Calculated properties

crystal  space group  system  theory  calculated energy gap [eV]  measured
K2CuP  Cmcm  -  HSE06  1.9  -
silicon pyrophosphate (SiP2O7)  P2_1/c  -  HSE06  7.5  -
YAg3Zn2  P6/mmm  -  r2SCAN  0.0  -
tin dichloride difluoride (SnCl2F2)  Cmce  -  HSE06  3.7  -
SrAlSiH  P3m1  -  DD-RSH-CAM with spin-orbit coupling  1.1  band gap = 0.63 eV (powder, optical absorption)
NaAgO2  Pnma  -  r2SCAN  1.1  -
Nb2Ga2C  R-3m  -  r2SCAN  0.0  -
LiPtSi4  I4/mcm  -  r2SCAN  0.0  -
Sr3CaSn16  Imm2  -  r2SCAN  0.0  -
Sr3TeO4Br2  Amm2  -  DD-r²SCANH with spin-orbit coupling  5.9  -
SrHgF4  C2/c  -  HSE06  4.3  -
ScB3C3  P63/mcm  -  r²SCAN+rVV10  0.0  -
Sr4Cu3Zn  R3m  -  r2SCAN  0.0  -
KBiO2  Cm  -  r2SCAN  1.4  -
NaBi3O4I2  Amm2  -  r2SCAN  2.2  -
Li2TiWO6  R3  -  HSE06  4.5  -
rubidium germanium bromide (RbGeBr3)  Cc  -  HSE06  2.0  RbGeBr3 (perovskite): band gap = 2.74 eV
NbCl5  C2/m  -  HSE06  3.3  -
Na3Hg6Sn4F23  P1  -  HSE06  3.2  -
Ba(OCN)I  Pnma  -  r²SCAN+rVV10  5.0  -
BaSnS2  R-3m  -  G0W0 with spin-orbit coupling  2.2  BaSnS2 (monoclinic, P21/c): band gap = 2.4 eV
Hg2SnF6  C2/m  -  HSE06  3.5  -
NaLi3Zr2N4  P3m1  -  r2SCAN  1.2  -
LuSBr  Pmmn  start: r²SCAN  GW (G0W0 from r²SCAN)  4.6  -
CrPSe3  C2/m  -  HSE06  0.0  -
TlPbSeCl  P4/mmm  -  HSE06  0.5  -
Li2AuGa2  R-3m  -  r2SCAN  0.0  -
Na2NiTe2  Cmc2_1  -  HSE06  1.4  -
HfTiO4  Cmm2  -  HSE06  4.3  HfTiO4 (orthorhombic, Pbcn): optical gap = 3.42 eV (nanostructure, nanocrystalline sputtered film, allowed indirect transition, optical transmission)
Rb3BaHTe2  I4mm  -  HSE06  2.7  -
RbHgI3  Ama2  -  HSE06  2.5  -
PdPtIn2  Fm-3m  -  PBEsol  0.0  -